Computed values

LDA run on Sc2IrCu in Fm-3m finished: volume per atom = 15.8 A^3/atom
LDA run on hexagonal Mo3WS8 in P-6m2 finished: volume per atom = 17.1 A^3/atom
PBEsol run on orthorhombic Zn2CuAu in Pmmn finished: volume per atom = 13.9 A^3/atom [experiment: Zn2CuAu (Fm-3m): volume = 14.38 Å³/atom (diffraction)]
rev-vdW-DF2 run on tetragonal Al2LaMg in P4/mmm finished: volume per atom = 23.6 A^3/atom